DFT results

SnBiVO5 in P-1 / PBE+U / largest spin moment on one atom: 0.000 μB
Na5VF9 in No. 26 / DFT-r2SCAN / largest spin moment on one atom: 0.970 μB
Sr2CuTeO6 in No. 87 / PBE+D3 / largest spin moment on one atom: 0.745 μB [observed: ordered moment 0.69 μB (tetragonal double perovskite, powder, for Cu, 1.5 K, neutron diffraction)]
MgVPCl in No. 123, (001) in-plane biaxial strain of -2.25% / r2SCAN+rVV10 / largest spin moment on one atom: 2.557 μB
Fe in No. 225 / DFT (LDA) (remark: doubtful) / largest spin moment on one atom: 0.023 μB [observed: Fe (γ (fcc)): ordered moment 0.7 μB (for Fe, precipitates in fcc copper, 1.5-4.6 K, neutron diffraction)]
LuFe2Co2Pb2 in No. 58 / DFT-PBE / largest spin moment on one atom: 2.500 μB
Rb2ZnCuCl6 in No. 164 / DFT-HSE06 / largest spin moment on one atom: 0.523 μB
Fe2CoPd5 in P4/mmm / r2SCAN+rVV10 / largest spin moment on one atom: 3.393 μB